Calculated properties

At the r2SCAN-L level, Ga$_{2}$AuV in P4/mmm shows a volume of 15.5 Å³/atom.
According to GGA-PBEsol, AlSc$_{2}$Bi$_{2}$N$_{5}$ in R3m has a volume of 12.6 Å³/atom.
According to r2SCAN+SOC, Ga$_{3}$AgCa in I-4m2 has a volume of 19.8 Å³/atom.
At the GGA-PBEsol level, BaSrCu2P2 in P-3m1 shows a volume of 21.2 Å³/atom.
At the HSE level, BiAlNaH in P6$_{3}$mc shows a volume of 23.6 Å³/atom.
At the GGA-PBEsol level, In6N5P in P31m shows a volume of 16.8 Å³/atom.
According to r²SCAN, ordered Mg$_{0.8}$Zn$_{0.2}$S$_{0.6}$Se$_{0.4}$ in R3m (-0.5% biaxial strain parallel to (0001)) has a volume of 23.3 Å³/atom.
Measurements on C6H4ClNO2 (P1) at ambient pressure find a volume of 11.08 Å³/atom (90 K, diffraction). According to HSE06+D3(BJ), C$_{6}$H$_{4}$ClNO$_{2}$ in P1 (at p = 3 GPa) has a volume of 9.6 Å³/atom.
According to HSE, ordered Cd$_{0.25}$Zn$_{0.75}$Se$_{0.75}$Te$_{0.25}$ in R3m has a volume of 26.0 Å³/atom.
According to r²SCAN, Al$_{2}$GaN$_{3}$ in P3m1 (-2% biaxial strain parallel to (0001)) has a volume of 10.4 Å³/atom.
At the GGA-PBEsol level, PdSi$_{2}$ in Fm-3m shows a volume of 15.9 Å³/atom.
According to rVV10, BiHAt$_{2}$ in P6$_{3}$/mmc has a volume of 30.7 Å³/atom.